| formula | space group | case | method | remark | result | experiment |
|---|---|---|---|---|---|---|
| Hf₃PdPtZr₃ | No. 146 | 1/1 SL | r²SCAN | - | ρ 11.55 g cm⁻³; nearest-neighbor distance averaged over all atoms 2.769 Å; length of lattice vector a 7.676 Å; lattice constant c 9.390 Å; avg. distance from Zr to its 14 NNs 3.155 Å; avg. distance from Hf to its 14 NNs 3.150 Å | - |
| SiTa | No. 62 | - | HSE06 | - | computed energy gap 0.00 eV | - |
| Al₄GdIn₂Y | No. 123 | 1/1 SL | HSE06 | - | magnetic moment per atom 0.89 μB/atom | - |
| MgS₂Zn | No. 156 | 3/3 SL | mTASK | - | electron effective mass 0.33 m0 | - |
| NiAs-type IrSn | No. 194 | - | SOGGA | - | mean atomic volume 19.0 Å^3/atom | volume = 19.05 Å³/atom (diffraction) |
| CoNiPt₄ | No. 129 | 2/2 SL | PBEsol | - | magnetic moment per atom 0.67 μB/atom | - |
| MgCdS2 | I-42d | - | r²SCAN | - | mean atomic volume 23.9 Å^3/atom | - |
| Cu₃NiPd₂Pt₂ | No. 99 | 1/1 SL | HSE06 | - | magnetic moment per atom 0.20 μB/atom | - |
| BaSSeSr₂Te | No. 1 | 2/2 SL | HSE06 | doubtful | electron effective mass 0.40 m0 | - |
| NiRh₂Ta | No. 38 | - | HSE06 | - | mean atomic volume 13.6 Å^3/atom | - |
| Rb2AgAuC4 | Pmmm | 1 + 1 superlattice | r²SCAN | - | electron effective mass 0.36 m0 | - |
| CoNiPd₂Pt₂ | No. 99 | 1/1 SL | PBEsol | - | ρ 14.81 g cm⁻³; nearest-neighbor distance averaged over all atoms 2.587 Å; length of lattice vector a 2.698 Å; lattice constant c 22.19 Å; avg. distance from Pt to its 12 NNs 2.698 Å; avg. distance from Pd to its 12 NNs 2.695 Å | - |
| CuInSeS | Pmm2 | 1 + 1 superlattice | LDA | - | Hill-averaged shear modulus GH 25.81 GPa; Young's modulus (Voigt–Reuss–Hill average) 69.47 GPa; highest phonon frequency at q = 0 for the cell used in the calculation 294.0 cm⁻¹; Poisson's ratio (Voigt–Reuss–Hill average) 0.346; polycrystalline P-wave velocity 4.471 km s⁻¹; polycrystalline shear wave velocity 2.170 km s⁻¹ | - |
| AuCuHf₂Sc₄ | No. 47 | 1/1 SL | r²SCAN | - | mean atomic volume 20.8 Å^3/atom | - |
| Pb₂SSe | No. 123 | 3/3 SL | PBEsol | doubtful: the k-mesh, or the interpolation on it, may be too coarse | Hill-averaged shear modulus GH 30.51 GPa; Young's modulus (Voigt–Reuss–Hill average) 77.71 GPa | - |
| MgZnSn2Sb4 | I-4 | 3 + 3 superlattice | HSE06 | - | mean atomic volume 33.2 Å^3/atom | - |